DFT results

HSE06 hybrid DFT gives the lanthanum gold oxide LaAuO₂ (space group No. 166) a calculated minimum direct energy gap of 3.82 eV.
r2SCAN+rVV10 predicts that RbF·H₂O (space group No. 62) has a cell volume per atom of 13 A^3/atom.
a fit to the RPA's screening (on r2SCAN's bands) predicts that SrSc2O4 (space group Pnma) has an inverse screening length μ of 1.45 Å⁻¹.
DD-RSH-CAM with spin-orbit coupling gives chalcopyrite SnMgAs₂ a calculated band-gap energy of 1.3 eV.
phonons alone in r2SCAN, at 300 K predicts that Li6In3Sn (space group P21/m) has an electron mean free path λ at 300 K (r2SCAN) of 6.6 nm.
r2SCAN meta-GGA gives MgIr₃ intermetallic (space group No. 44) a theoretical density of 17.34 g/cm^3, an energy relative to competing phases of -24 meV per atom, an E_coh per atom of 6.05 eV per atom and a N(EF) of 0.43 per eV per atom.
r2SCAN meta-GGA predicts that BaLa8Co4 (space group I4/m) has a width of the photon-energy range with indefinite permittivity of 0.00 eV, a C* (CIE L*C*h) of 1, a CIELAB L* of 80, a redness (a*) of 1, a CIELAB b* of 0.0 and a smallest principal value of ħω_p of 1.67 eV.
Boltzmann equation in r2SCAN gives Tb₂CTe (space group No. 166) (temperature: 300) (remark: without scattering by electrons; metallic, and in good metals electrons carry most of the heat; the lattice part leaves out scattering by electrons, so may be too high) a direction-averaged lattice contribution to the thermal conductivity at 300 K from Boltzmann transport theory at the r2SCAN level of 5.63 W/m·K, a lattice thermal conductivity along the least conductive direction at 300 K (r2SCAN) of 5.50 W/m·K and a ratio of maximum to minimum directional lattice thermal conductivity at 300 K from the Boltzmann transport equation with the r2SCAN functional of 1.05.
Measurements on Al4SiC4 (P63mc) find a bulk modulus of 182 GPa (powder, 295 K, energy-dispersive synchrotron X-ray diffraction to 6 GPa). r2SCAN meta-GGA gives Al₄SiC₄ (space group No. 62) a bulk modulus B0 of 181 GPa.
r2SCAN meta-GGA predicts that the (100) surface of gold silicide AuSi (space group No. 62) has a specific surface energy of 0.8 J/m².
r2SCAN meta-GGA gives Ni15O16 (space group R-3m) a cell volume per atom of 9 A^3/atom.
r2SCAN meta-GGA predicts that the (211) surface of ruthenium silicide RuSi₂ (space group No. 64) has a specific surface energy of 1.9 J/m².
r2SCAN meta-GGA predicts that the tantalum aluminum carbide Ta₅Al₃C (space group No. 193) has a cell volume per atom of 15 A^3/atom.
r2SCAN meta-GGA gives Hf2Ta2Al3 (space group P6/mmm) a cell volume per atom of 18 A^3/atom.
r2SCAN meta-GGA predicts that Mg₃Zr₅ intermetallic (space group No. 38) has a formation energy per atom of 0.1 eV per atom.
HSE06, of the electrons alone, at long wavelengths predicts that CaIn2P2 (space group P63/mmc) has a birefringence of 0.108 and a refraction index of 3.117.
r2SCAN+DMFT at 600 K with no U on the anions gives triclinic V₂NiO₆ a DMFT absorption onset (α = 5 μm⁻¹) in the insulating state of 2.6 eV, a solar-weighted absorptance of a 200 nm layer from dynamical mean-field theory of 16.7 %, an optical absorption coefficient α at λ = 633 nm (DMFT) of 0.0 per μm, a DMFT reflectance at 633 nm of 20 % and a paramagnetic band gap in the DMFT optical calculation of 2.3 eV.
Experiment gives MgTe2 (Pa-3) a volume of 28.89 Å³/atom (diffraction). r2SCAN0 gives pyrite-type MgTe₂ a cell volume per atom of 29 A^3/atom.
HSE06 hybrid DFT gives Y4C2F (space group Imma) a cell volume per atom of 19 A^3/atom.
r2SCAN+U with independent particles and r2SCAN+U's gap predicts that the iron oxide Fe₉O₁₀ (space group No. 2) (gap: own, wavelength: 700, thickness: 200) has a spread in the absorption edge across light polarizations of 1.16 eV, an absorption coefficient at 700 nm of 11.34 per μm, a maximum theoretical power conversion efficiency (PCE) of a solar absorber layer 200 nm thick of 22.8 % and an independent-particle electronic dielectric constant of 5.75.
r2SCAN meta-GGA predicts that the lithium copper indium selenide LiCuIn₂Se₄ (space group No. 82) has a bulk modulus B0 of 46 GPa.
Boltzmann equation in r2SCAN gives the gallium bismuth arsenide Ga₈BiAs₇ (space group No. 216) a ratio of maximum to minimum directional lattice thermal conductivity at 300 K from the Boltzmann transport equation with the r2SCAN functional of 1.00, a lattice thermal conductivity along the least conductive direction at 300 K (BTE, r2SCAN) of 18.62 W/m·K, an average phonon linewidth-to-frequency ratio at 300 K from the Boltzmann transport equation with r2SCAN of 0.52 % and a Tr(κL)/3 (r2SCAN, T = 300 K) of 18.6 W/m·K.
r2SCAN+rVV10 predicts that the sodium copper hafnium sulfide Na₂Cu₂HfS₄ (space group No. 12) has a bulk modulus B0 of 58 GPa.
Boltzmann equation in the hybrid HSE06 gives the calcium cadmium telluride CaCd₄Te₅ (space group No. 119) (temperature: 300) an orientationally averaged κph at T = 300 K from the BTE with HSE06 force constants of 2.59 W/m·K, a phonon thermal conductivity κph in the direction where it is lowest, from the Boltzmann equation with HSE06 at 300 K of 1.41 W/m·K, a lattice thermal conductivity anisotropy ratio κ_max/κ_min at 300 K (BTE, HSE06) of 2.26, an avg. phonon linewidth/frequency (300 K, BTE, HSE06) of 2.19 % and a proportion of lattice thermal conductivity due to interband phonon tunnelling at 300 K (Boltzmann transport, HSE06) of 4.05 %.